First-principles data

According to r2SCAN meta-GGA, Ni3V3Ta6C2 in Imm2 has a V/N of 13.5 Å^3/atom. At the r2SCAN+U+rVV10 level, RhCuRbCl6 in C2 shows a V/N of 26.7 Å^3/atom. According to r2SCAN meta-GGA, Co3Th7 in P63mc has a V/N of 25.3 Å^3/atom. Experiment gives Co3Th7 (P63mc) a volume of 25.82 Å³/atom (diffraction). According to r2SCAN meta-GGA, CuIr2Y2 in Immm has a V/N of 19.5 Å^3/atom. According to r2SCAN meta-GGA, HfGaTe in P4/nmm has a V/N of 21.4 Å^3/atom. At the r2SCAN meta-GGA level, PdMg4Sb in C2/c shows a V/N of 22.4 Å^3/atom. At the r2SCAN meta-GGA level, IrNi2Y6 in Immm shows a V/N of 23.7 Å^3/atom. According to r2SCAN meta-GGA, Pd12Y3La in P4/mmm has a V/N of 17.5 Å^3/atom. According to r2SCAN meta-GGA, InGa4Al in C2/m has a V/N of 20.7 Å^3/atom. At the r2SCAN meta-GGA level, Y2Rh2O7 in Fd-3m shows a V/N of 11.8 Å^3/atom. At the r2SCAN meta-GGA level, Pt5YAs in P4/mmm shows a V/N of 17.0 Å^3/atom. According to r2SCAN meta-GGA, YbCN2 in Pnma has a V/N of 13.8 Å^3/atom. According to r2SCAN+rVV10, PuPbLiBr6 in P-31c has a V/N of 31.8 Å^3/atom. According to r2SCAN meta-GGA, AcLaO2Se in I4mm has a V/N of 21.8 Å^3/atom. According to r2SCAN meta-GGA, Li2BrCl in P-4m2 has a V/N of 22.6 Å^3/atom. According to r2SCAN meta-GGA, Pd8AgBi2 in C2/m has a V/N of 17.1 Å^3/atom. According to r2SCAN meta-GGA, K3CaMg2H9 in P-3m1 has a V/N of 14.2 Å^3/atom. At the r2SCAN+rVV10 level, Ga2KRbCl8 in R-3 shows a V/N of 28.9 Å^3/atom. According to r2SCAN meta-GGA, Al3PtHf3Si2 in P-62m has a V/N of 16.6 Å^3/atom. At the r2SCAN meta-GGA level, Rh3Nb in P63/mmc shows a V/N of 14.4 Å^3/atom. When Rh3Nb (Pm-3m) is measured, the volume is 14.34 Å³/atom (diffraction). At the r2SCAN meta-GGA level, SnTi2Y in Cmcm shows a V/N of 22.5 Å^3/atom. At the r2SCAN meta-GGA level, Cs2Cu(SeO4)2 in P-1 shows a V/N of 21.2 Å^3/atom. According to r2SCAN meta-GGA, PtRuMgSc in F-43m has a V/N of 15.9 Å^3/atom. At the r2SCAN meta-GGA level, NiFeZrSi2 in I-4m2 shows a V/N of 13.7 Å^3/atom.